rhombohedral Zn5MgO6 in R3, no. 146 by MACE-MPA-0 (machine-learned potential) => elastic stiffness coefficient c44 36.47 GPa
trigonal Ga2InP2As in P3m1, no. 156, P = 2 GPa by r2SCAN (remark: without LO-TO splitting) => highest optical phonon frequency at Γ 370 1/cm
orthorhombic Sn2Ag3Ni3 in Pmm2, no. 25, [001] axis strained uniaxially by -0.8% by PBE => V/N 16.2 Å3/atom
trigonal Al3GaY2N6 in P3m1, no. 156 by rSCAN => electron effective mass m* 0.45 m_0
rhombohedral CrBiO3 in R32, no. 155, [0001] axis strained uniaxially by -3% by PET-OMat-S (machine-learned potential) => V/N 13.3 Å3/atom; vs measured: unstrained CrBiO3 (C2/c): volume = 11.78 Å³/atom (7 K, diffraction)
SrZrZn6Ge3 in P-6 by BLYP => formation energy per atom -0.28 eV/atom
TiMo3Co8 in P-4m2, -1% biaxial strain in the (001) plane by PBEsol => N(E) within ~0.4 eV of E_F 1.583 states/eV per atom, spin polarisation near the Fermi level -9.83 %, largest local spin magnetic moment μ_spin 0.445 μ_B, strain energy 3.405 meV/atom, mean biaxial stress (tension positive) -4.415 GPa
rhombohedral AlZnScO4 in R3m, no. 160, biaxially strained by -3% in the (0001) plane by SCAN (remark: doubtful) => reciprocal of the direction-averaged inverse hole effective mass 1.826 m_0